Computed values

triclinic ordered Cu2GeTe2.5Se0.5 (P1, #1) by r²SCAN -> electronic density of states near the Fermi level (within about 0.4 eV) 0.208 states/eV per atom, ΔE_mix vs. Cmc21 Cu2GeSe3 and Cmc21 Cu2GeTe3 4.576 meV atom⁻¹
tetragonal Ti2Ir2In (P4/mbm, #127), neutral Ti antisite on the In site (Ti_In), 30 atoms/cell by HSE06 -> electronic density of states near the Fermi level (within about 0.4 eV) 0.418 states/eV per atom
tetragonal Ta2Co (I4/mcm, #140), Ir-on-Co substitution (Ir_Co), sublattice concentration 1/8 by HSEsol -> electronic density of states near the Fermi level (within about 0.4 eV) 0.632 states/eV per atom
tetragonal CaZrMn4Si4 (P4/mmm, #123), Hf-on-Zr substitution (Hf_Zr), sublattice concentration 1/4 by r²SCAN -> electronic density of states near the Fermi level (within about 0.4 eV) 0.463 states/eV per atom, degree of spin polarisation around EF -30.16 %, net spin magnetization integrated over the cell 36.41 μ_B, highest spin moment of any atom 2.481 μ_B
trigonal TaPt2S3Se3 (P3m1, #156) by HSE06+D3(BJ) -> electronic density of states near the Fermi level (within about 0.4 eV) 0.176 states/eV per atom
tetragonal Pd4AuCu3 (P4/mmm, #123) by vdW-DF-C09 -> electronic density of states near the Fermi level (within about 0.4 eV) 0.833 states/eV per atom
orthorhombic Fe4Co3NiB4 (Amm2, #38), neutral Co vacancy (V_Co) (next to 4 B, 4 Co, 4 Fe and 3 Ni), 36 atoms/cell by HSE06 (remark: doubtful: the cells may be in different spin or electronic states, so their differences needn't come from the stated change) -> electronic density of states near the Fermi level (within about 0.4 eV) 0.268 states/eV per atom, degree of spin polarisation around EF -10.92 %, net spin magnetization integrated over the cell 45.66 μ_B, highest spin moment of any atom 2.975 μ_B
Mn2AlB2 MAB phase (Cmmm) by HSEsol -> electronic density of states near the Fermi level (within about 0.4 eV) 0.131 states/eV per atom, degree of spin polarisation around EF 68.38 %, highest spin moment of any atom 0.622 μ_B [expt.: ordered moment = 0.71 μB (for Mn, 1.6 K, neutron powder diffraction)]
Ba2AuCu (Pmc21), neutral Ba vacancy (next to 4 Au and 3 Cu), 32-atom cell by r²SCAN -> electronic density of states near the Fermi level (within about 0.4 eV) 0.648 states/eV per atom
TiSi2 (P3212) by LDA -> electronic density of states near the Fermi level (within about 0.4 eV) 0.423 states/eV per atom
hexagonal YMnC2 (P63/mmc, #194), P-on-C substitution (P_C), sublattice concentration 1/16 by PBEsol -> electronic density of states near the Fermi level (within about 0.4 eV) 0.540 states/eV per atom, degree of spin polarisation around EF 11.61 %, highest spin moment of any atom 2.067 μ_B
cubic ScPdAuZn (F-43m, #216), neutral Pd antisite on the Zn site (Pd_Zn), 32 atoms/cell by r²SCAN -> electronic density of states near the Fermi level (within about 0.4 eV) 0.462 states/eV per atom
hexagonal Zr6IrSb2 (P-62m, #189), As-on-Sb substitution (As_Sb), dopant: As, 16.7% by HSE06 -> electronic density of states near the Fermi level (within about 0.4 eV) 0.535 states/eV per atom
Mo2As3 (C2/m) by r2SCAN-L -> electronic density of states near the Fermi level (within about 0.4 eV) 0.438 states/eV per atom
tetragonal Zr2Nb (P4/nmm, #129), neutral Zr vacancy (V_Zr) (13-fold site), 24 atoms/cell by r2SCAN+SOC -> electronic density of states near the Fermi level (within about 0.4 eV) 1.343 states/eV per atom
MoRu5Co (P3m1) by PBEsol -> electronic density of states near the Fermi level (within about 0.4 eV) 0.970 states/eV per atom, degree of spin polarisation around EF -1.70 %, highest spin moment of any atom 1.202 μ_B
rocksalt plutonium phosphide, As-on-P substitution (As_P), sublattice concentration 1/16 by r²SCAN (remark: doubtful: the cell isn't fully relaxed) -> electronic density of states near the Fermi level (within about 0.4 eV) 1.188 states/eV per atom, degree of spin polarisation around EF 94.44 %, net spin magnetization integrated over the cell 79.8 μ_B, highest spin moment of any atom 4.683 μ_B
orthorhombic InBPAs (Pmm2, #25), neutral P antisite on the B site (P_B), 32 atoms/cell by OFR2 -> electronic density of states near the Fermi level (within about 0.4 eV) 0.142 states/eV per atom
orthorhombic Y4ZnGa3 (Pmm2, #25), neutral Zn antisite on the Y site (Zn_Y) (next to 6 Ga and 1 Zn), 32 atoms/cell by HSE06 -> electronic density of states near the Fermi level (within about 0.4 eV) 0.611 states/eV per atom
Pd2Se3 (R-3c), (0001) surface, 8.2 Å film by HSE06 -> electronic density of states near the Fermi level (within about 0.4 eV) 0.615 states/eV per atom
tetragonal YSc2Zn (P4/mmm, #123), Ni-on-Zn substitution (Ni_Zn), sublattice concentration 1/8 by PBEsol -> electronic density of states near the Fermi level (within about 0.4 eV) 1.279 states/eV per atom
cubic InNiSn (F-43m, #216), Co-on-Ni substitution (Co_Ni), sublattice concentration 1/8 by HSEsol -> electronic density of states near the Fermi level (within about 0.4 eV) 0.314 states/eV per atom
orthorhombic Ti3Mo13 (Amm2, #38) by SOGGA -> electronic density of states near the Fermi level (within about 0.4 eV) 0.634 states/eV per atom
Y2Ti2Ga2B (C2/m) by HSE06 -> electronic density of states near the Fermi level (within about 0.4 eV) 0.500 states/eV per atom
orthorhombic ordered Zr0.25Ti0.75N (Pmmm, #47), Hf-on-Ti substitution (Hf_Ti) (site 1 of 2), sublattice concentration 1/12 by LDA -> electronic density of states near the Fermi level (within about 0.4 eV) 0.400 states/eV per atom
Ba2PtNi (R3m) by PBEsol -> electronic density of states near the Fermi level (within about 0.4 eV) 0.904 states/eV per atom, degree of spin polarisation around EF -1.24 %, highest spin moment of any atom 0.129 μ_B
triclinic Sn3Ge4 (P1, #1), In-on-Sn substitution (In_Sn) (site 2 of 6), sublattice concentration 1/12 by r2SCAN+rVV10 -> electronic density of states near the Fermi level (within about 0.4 eV) 0.127 states/eV per atom
FeNi4 (I4/m) by PBEsol -> electronic density of states near the Fermi level (within about 0.4 eV) 1.157 states/eV per atom, degree of spin polarisation around EF -56.33 %, Voigt–Reuss–Hill shear modulus 103.2 GPa, E_Hill 268.5 GPa, highest spin moment of any atom 2.720 μ_B, ν_VRH 0.300
rhombohedral ordered Ta0.625Nb0.375C (R-3m, #166) by r2SCAN+SOC -> electronic density of states near the Fermi level (within about 0.4 eV) 0.327 states/eV per atom
tetragonal Ti4NiBi2 (I4/mcm, #140) by HSE06 -> electronic density of states near the Fermi level (within about 0.4 eV) 0.637 states/eV per atom
tetragonal manganese distannide (I4/mcm, #140) by HSE06 -> electronic density of states near the Fermi level (within about 0.4 eV) 0.446 states/eV per atom, degree of spin polarisation around EF -21.69 %, highest spin moment of any atom 4.263 μ_B [expt.: ordered moment = 2.33 μB (for Mn, neutron diffraction)]
monoclinic CuAuAg3 (C2/c, #15) by r²SCAN (remark: doubtful: the k-mesh, or the interpolation on it, may be too coarse) -> electronic density of states near the Fermi level (within about 0.4 eV) 0.257 states/eV per atom